When InSc5N5Sb [P3m1] is calculated with rVV10, the elastic constant C33 is 144.2 GPa and the elastic constant C44 is 38.05 GPa.
When Sr2HfTiO6 [Pmm2, no. 25] is calculated with PBE (remark: doubtful: it includes the strain energy of another functional's geometry), the formation energy is -3.18 eV/atom.
Measurements on Rb (Im-3m) find a volume of 88.23 Å³/atom (77 K, diffraction). We ran LDA on bcc Rb and found that its volume is 67.6 Å³/atom.
When PbCuTiO4 [I4mm, no. 107] is calculated with SevenNet-0 (machine-learned potential) (remark: without LO-TO splitting), the highest zone-center phonon is 640 cm-1.
We ran PBE on W5Mo2 [Fmmm, no. 69] (under biaxial strain of -3% in the (001) plane) and found that its calculated band gap is 0.00 eV.
We ran PBEsol on In2GaAlO6 [P-6m2, no. 187] (under 8 GPa pressure) and found that its electron effective mass is 0.26 m_e.
We ran PBEsol on PbCdTe2 [Pmn21, no. 31] (remark: doubtful) and found that its electron effective mass is 0.59 m_e.
When TiSiC2 [P63mc, no. 186] is calculated with LDA, the calculated band gap is 0.93 eV.
In the lab, unstrained Ag (P63/mmc) shows a volume of 17.81 Å³/atom (diffraction). We ran PET-OMAD-S (machine-learned potential) on hcp Ag (under biaxial strain of -3.6% in the (0001) plane) and found that its volume is 15.9 Å³/atom.
When wurtzite MgTe (+0.8% [0001] uniaxial strain) is calculated with PBE (remark: without LO-TO splitting), the highest zone-center phonon is 253 cm-1.
Measurements on Fe3Pt (Pm-3m) find an ordered moment of 2.7 μB (Cu3Au type, for Fe, 4.2 K, atomically ordered). When L12-ordered Fe3Pt is calculated with PBE, the elastic constant C12 is 168.5 GPa, the elastic constant C44 is 63.20 GPa, the largest spin moment on one atom is 2.720 μB and the Poisson's ratio (Hill average) is 0.420.
When hexagonal close-packed Ir (under biaxial strain of -1% in the (0001) plane) is calculated with PBEsol (remark: doubtful), the mean Fermi velocity is 5.629 10⁵ m/s.
We ran PBEsol on Ga2PAs [P3m1] (on the lattice of Al2PAs) (remark: without LO-TO splitting) and found that its highest zone-center phonon is 344 cm-1.
When ZrTi3O8 [C2/m, no. 12] (under 6 GPa pressure) is calculated with r2SCANh, the calculated smallest direct gap is 3.327 eV.
When CdZnTiSe4 [I-4] is calculated with revPBE (remark: doubtful), the electron effective mass is 0.88 m_e.
When TaN [P63/mmc] is calculated with PET-OMat-S (machine-learned potential), the lowest optical phonon at the zone centre (negative if imaginary) is 118.8 cm⁻¹.
When Co3Cu3Sn2 [R3m, no. 160] is calculated with PBE, the density is 9.127 g/cm³, the mean distance to the nearest neighbour is 2.585 Å, the lattice constant a is 4.247 Å, the lattice constant c is 21.13 Å and the mean distance from the Co site to its first shell of neighbours is 2.744 Å.
When CsP4F13 [I-4, no. 82] (using the CsAs4F13 cell parameters) is calculated with PBEsol, the mean distance to the nearest neighbour is 1.735 Å and the mean distance from the P site to its 3 nearest neighbours is 1.610 Å.
When a two-dimensional (2D) nanosheet of InS (in-plane uniaxial ε = +1.6%, ⊥ shortest lattice translation) is calculated with r2SCAN, the ionization potential is 6.57 eV.
We ran BLYP on a two-dimensional (2D) nanosheet of VS2 and found that its ionization potential is 5.66 eV.
In experiments on Mg2GeO4 (Fd-3m), the volume is 10.01 Å³/atom (diffraction). When γ-Mg2GeO4 is calculated with vdW-DF-C09, the volume is 10.3 Å³/atom.
When TaSTe [F-43m, no. 216] is calculated with CHGNet 0.3.0 (machine-learned potential) (remark: doubtful: the cell is unstable against strain in DFT), the longitudinal speed of sound in a polycrystal is 2.026 km/s, the transverse speed of sound in a polycrystal is 0.797 km/s and the elastic Debye temperature is 90.32 K.
When CaMgTe4 [P21/c, no. 14] is calculated with PBEsol, the formation energy is -0.78 eV/atom.
We ran rev-vdW-DF2 on Ge2SbGaTe5 [P3m1, no. 156] (under biaxial strain of +0.8% in the (0001) plane) and found that its volume is 28.6 Å³/atom.